Simulation summary

NbB3 in R-3m, using the MoB3 cell parameters | HSE06 | calculated band gap E_g 0.0 eV
W2SnS4Se2 in P3m1 | HSE12 | calculated band gap E_g 0.0 eV
KTlSn2Br6 in R3 | PBEsol | calculated band gap E_g 1.3 eV
MgInAlSe4 in I-4 | DD-RSH-CAM | calculated band gap E_g 3.3 eV
MnAl5 in P-62m, (0001) plane strained biaxially by +1.5% | LDA | calculated band gap E_g 0.0 eV
KBa2O6At in R-3 | LAK | calculated band gap E_g 2.0 eV
InGa3P2As2 in P3m1, at 1 GPa | HSE06 | calculated band gap E_g 1.4 eV
CsRbLi2Zn2O4 in C222 | HSE06 | calculated band gap E_g 4.0 eV
GeO2 in Pna2_1 | ωB97X | calculated band gap E_g 10.7 eV [measured: GeO2 (rutile, P42/mnm): band gap = 4.68 eV]
LiO in P4_2/mnm, +0.8% [100] uniaxial strain | r2SCAN | calculated band gap E_g 3.9 eV [measured: unstrained LiO (P63/mmc): optical gap = 3.0 eV (powder, 295 K, UV/Vis diffuse reflectance)]
Ba2LaTaO6 in C2/m | HSE06 | calculated band gap E_g 5.1 eV
ThCr2Si2-type BaRu2As2 in I4/mmm | HSE06 | calculated band gap E_g 0.0 eV [measured: band gap = 0 eV (metallic, no gap)]
wurtzite BeO, +3.6% shear, axes [11-20] and [0001] | HSE06 | calculated band gap E_g 9.4 eV [measured: unstrained BeO (P63mc): band gap = 10.6 eV]
SrSnS2 in P4/mmm | HSE06 | calculated band gap E_g 0.3 eV
Y6BiO12 in R-3, uniaxially strained by -2.4% along [0001], zero transverse strain | HISS | calculated band gap E_g 0.0 eV
FeRuB2 in Imm2 | LDA | calculated band gap E_g 0.0 eV
MnCo2Pd in P4mm, at 9 GPa | PBEsol+DMFT | calculated band gap E_g 0.0 eV
Sr3MgIn2 in P4/mmm | PBEsol | calculated band gap E_g 0.0 eV
SrGaAlTeSe3 in Aem2, using the SrInAlTeSe3 cell parameters | HISS | calculated band gap E_g 2.3 eV
Al3NPAs in Imm2, +0.5% uniaxial strain along [010] | MVS | calculated band gap E_g 1.3 eV
AgAuI2 in P6_3/mmc, using the KAuI2 cell parameters | r2SCAN0 | calculated band gap E_g 3.2 eV
Ag2AlIn in R3m | rMS-RPBEl | calculated band gap E_g 0.0 eV
Li3InMn4Sn4 in I4mm | HSE06 | calculated band gap E_g 0.0 eV
Pt2NiRu5 in I4/mmm | r2SCAN | calculated band gap E_g 0.0 eV